DFT results

When Rb2AgRhI6 (Fm-3m) is calculated with r²SCAN+rVV10, the computed band gap is 0.11 eV. We ran HSE06 on tetragonal Hf2TiSiO8 (I-4m2, #119) and found that its computed band gap is 5.55 eV. When monoclinic Li2MgBr4 (Pc, #7) is calculated with r2SCAN, the computed band gap is 5.22 eV. When trigonal CaMg2As2 (P-3m1, #164) is calculated with GW (G₀W₀@r²SCAN), the computed band gap is 2.47 eV. We ran HSE06 on monoclinic mercury dithiocyanate (C2/m, #12) and found that its computed band gap is 3.46 eV. When P3NSe3 (R3) is calculated with HSE06, the computed band gap is 2.26 eV. When CsIO3 (R3m) is measured, the band gap is 4.2 eV (powder). When cubic caesium iodate (I-43m, #217) is calculated with HSE06, the computed band gap is 4.21 eV. We ran r2SCAN on monoclinic RbTaMoO6 (Cc, #9) and found that its computed band gap is 3.15 eV.